LaRh₃Ga₂ [P6/mmm] | DFT-PBEsol | atomic volume 17 Å³/atom
Ni3IrTa2Te4 [P21/m] | r2SCAN+rVV10 | atomic volume 20 Å³/atom
Ba₂MnIF₅ [C2/m] | DFT-HSE06 | atomic volume 20 Å³/atom
LaCeTeF₄ [R3m] | DFT-HSE06 | atomic volume 18 Å³/atom
La2Ac2Ti3O12 [R-3] | DFT-r2SCAN | atomic volume 13 Å³/atom
Cu₂WO₄ [Fmm2] | DFT-HSE06 | atomic volume 13 Å³/atom [lab value: Cu2WO4 (P1): volume 12.58 Å³/atom (diffraction)]
hollandite KIr₄O₈ [C2/m] | DFT-r2SCAN | atomic volume 12 Å³/atom [lab value: KIr4O8 (I4/m): volume 12.23 Å³/atom (110 K, diffraction)]
LiMn6Ga2Ge4 [Amm2] | DFT-r2SCAN | atomic volume 15 Å³/atom